{"formula": "epsilon-Ag3Sn", "case": "+0.75% axial strain in the [010] direction", "xc": "TM", "volume [Å^3/atom]": 18.2, "lab value": "unstrained Ag3Sn (Pmmn): volume = 18.49 Å³/atom (diffraction)"}
{"formula": "rhombohedral RbSbTe2", "sg": "R3m", "xc": "PET-MAD-S 1.6 (machine-learned potential)", "volume [Å^3/atom]": 38.0}
{"formula": "ZrNbMo", "sg": "I4mm", "xc": "r2SCAN+rVV10", "volume [Å^3/atom]": 18.6}
{"formula": "cubic Gd3ScO", "sg": "Pm-3m", "xc": "HISS", "remark": "not the ground state", "volume [Å^3/atom]": 24.7}
{"formula": "Heusler MnNi2Sb", "sg": "Fm-3m", "xc": "OFR2", "volume [Å^3/atom]": 13.4, "lab value": "volume = 13.50 Å³/atom (diffraction)"}
{"formula": "h-BN", "xc": "GFN1-xTB (tight binding)", "volume [Å^3/atom]": 9.3, "lab value": "volume = 9.04 Å³/atom (diffraction)"}
{"formula": "tetragonal Au2In3Sn", "sg": "P-4m2", "xc": "DFT (LDA)", "volume [Å^3/atom]": 23.0}
{"formula": "orthorhombic Ba2Zn4Bi3P", "sg": "C222", "xc": "MACE-MPA-0 (machine-learned potential)", "remark": "doubtful: it relaxed to a cell whose proportions differ from the given one's by over 8%", "volume [Å^3/atom]": 26.8}
{"formula": "hexagonal Ti3Co2Ni3", "sg": "P-62m", "xc": "SG4", "volume [Å^3/atom]": 12.4}
{"formula": "tetragonal Cu2HgSiSe4", "sg": "I-42m", "xc": "HISS", "volume [Å^3/atom]": 22.5}
{"formula": "cubic TiFe5", "sg": "F-43m", "case": "at 5 gigapascals", "xc": "optB88-vdW", "volume [Å^3/atom]": 11.9}
{"formula": "Mg2PAs3", "sg": "Cmc21", "xc": "MS-PBEl", "volume [Å^3/atom]": 24.9}